Task: estimate the DFT (PBEsol) result for a neutral Sn vacancy in A15 Zr3Sn (space group Pm-3n) (32-atom cell).
Answer: density of states within about 0.4 eV of the Fermi level 1.280 states/eV per atom

Task: estimate the DFT (PBE) result for WC-type NbN(11-20) (space group P-6m2, hexagonal) (film 4.4 angstroms in thickness).
Answer: density of states within about 0.2 eV of the Fermi level 0.942 states/eV per atom

Q: What does PBE+D3(BJ) give for a nanosheet of SiSSe (space group P3m1, trigonal) (1L) (remark: doubtful)?
A: The ionization energy is 5.90 eV.

Q: What does DFT (r2SCAN) give for chromium replacing molybdenum in W3Mo2 (space group I4/mmm, tetragonal) (on 1 of 10 sublattice sites)?
A: The substitution energy is 0.61 eV.

Q: What does DFT (PBEsol) give for Pb2SSe(11-20) (space group R-3m, rhombohedral) (film 8.5 angstroms in thickness)?
A: The surface energy is 0.36 J/m2.

Q: What does r²SCAN+rVV10 give for As substituting for Te (next to 6 Ge) in Sc2Ge2Te5 (space group P-3m1) (1 in 20)?
A: The lattice constant a is 4.135 Å, the lattice constant c is 17.05 Å, the mean distance from the doped site to its 6 nearest neighbours is 2.745 Å and the change in volume per atom is -1.863 %.

Q: What does DFT (PBE) give for the (001) surface of TaNO (space group C2/m) (19.3 Å film)?
A: The calculated band gap is 1.70 eV.
Measurements on bulk TaNO (C2/m) find a band gap of 2.03 eV (powder, optical).

Task: estimate the DFT (PBE) result for Zr substituting for In in InGaScSb3 (space group I4mm) (1 in 5).
Answer: substitution energy -0.53 eV

Q: What does SevenNet-0 (machine-learned potential) give for Cd5SeTe4(010) (space group R3m, rhombohedral) (film 4.6 angstroms in thickness)?
A: The surface energy is 0.13 J/m2.

Q: What does GFN1-xTB (tight binding) give for Ta substituting for W in WMoSe4 (space group P-6m2) (1 in 4)?
A: The calculated widest gap near the Fermi level is 0.927 eV and the calculated gap between filled and empty levels is 0.000 eV.
Measurements on Mo0.5W0.5Se2 (monolayer, P63/mmc) find an optical gap of 1.57 eV (monolayer, 300 K, photoluminescence).

Task: estimate the WC result for FeCo2Ni(100) (space group I-4m2, tetragonal) (film 5.2 angstroms in thickness).
Answer: work function 4.40 eV

Task: estimate the hybrid DFT (HSE06) result for hexagonal diamond Si.
Answer: calculated smallest direct gap 1.653 eV
Experimentally, Si (phase not stated) has a smallest direct gap of 3.4 eV (4 K).

Task: estimate the DFT (r2SCAN) result for the (010) surface of Ta2CSe (space group Imm2) (6.4 Å film).
Answer: density of states within about 0.2 eV of the Fermi level 0.336 states/eV per atom

Q: What does DFT (PBE) give for a (100)-oriented film of Fe3C (thickness ~8 Å, Os replacing the outermost Fe atoms)?
A: The mean distance to the nearest neighbour is 1.968 Å, the height between the outermost atoms is 7.707 Å and the distance from a replaced site to the nearest atom of the rest of the film is 2.006 Å.

Task: estimate the PET-MAD-S 1.6 (machine-learned potential) result for a neutral H interstitial in Sr2InAl7 (space group C2) (30-atom cell, from the pure elements).
Answer: formation energy 0.45 eV

Task: estimate the DFT (r2SCAN) result for NiCoB2(001) (space group P2_1/m, monoclinic) (film 5.3 angstroms in thickness).
Answer: work function 4.61 eV

Task: estimate the DFT (PBE) result for Sc2O3(11-20) (space group P-3m1, trigonal) (film 10.1 angstroms in thickness) (remark: doubtful: it includes the strain energy of another functional's geometry).
Answer: surface energy 1.50 J/m2

Q: What does r²SCAN+D3(BJ) give for sulfur replacing nitrogen (next to 1 Ge and 3 Si) in GeSi2N4 (space group Imma, orthorhombic) (on 1 of 16 sublattice sites)?
A: The substitution energy is 4.20 eV.

Q: What does DFT (PBEsol) give for TaNbAl6(010) (space group C2/m, monoclinic) (film 5.7 angstroms in thickness)?
A: The mean distance to the nearest neighbour is 2.693 Å, the distance between the film's outermost nuclei is 3.877 Å and the shortest distance between two atoms is 2.663 Å.

Task: estimate the DFT-LDA result for a neutral Sb interstitial in GeSb2S4 (space group R3m) (28-atom cell, from the pure elements) (remark: doubtful: it includes the strain energy of another functional's geometry).
Answer: formation energy 1.56 eV

Task: estimate the DFT (PBE) result for the (100) surface of WMoSi4 (space group C2/m) (7.8 Å film).
Answer: calculated band gap 0.00 eV

Q: What does r²SCAN+rVV10 give for the (110) surface of zinc-blende InSb (space group F-43m) (11.5 Å film)?
A: The ionization energy is 4.73 eV.
Experimentally, the (110) surface of InSb (F-43m) has an ionisation energy of 4.77 eV (single crystal, (110) face, 300 K, p-type, 5e14 cm-3, photoelectric emission).

Task: estimate the vdW-DF result for the neutral nitrogen vacancy (site 1 of 2) in Ta6CN2 (space group P312, trigonal) (periodic cell with 27 atoms).
Answer: density of states within about 0.4 eV of the Fermi level 0.448 states/eV per atom

Task: estimate the DFT (PBEsol) result for carbon replacing nitrogen (site 3 of 6) in InGaN2 (space group P3m1, trigonal) (on 1 of 18 sublattice sites).
Answer: substitution energy 3.40 eV